First-principles data

α-SnS in Pnma, -2% uniaxial strain along [001]
functional: DFT-PBEsol
remark: doubtful: it relaxed to a cell whose proportions differ from the given one's by over 8%
wavenumber of the lowest-lying optical phonon at the Brillouin zone centre (negative if imaginary): 34.90 cm⁻¹
lattice thermal conductivity at 300 K, averaged over x, y and z: 1.947 W/mK
isotropic average of the lattice thermal conductivity tensor at 300 K in the absence of isotopic disorder: 1.969 W/mK
lab value: unstrained SnS (Pnma): thermal conductivity = 2.42 W/(m K) (single crystal, 300 K, light flash and DSC)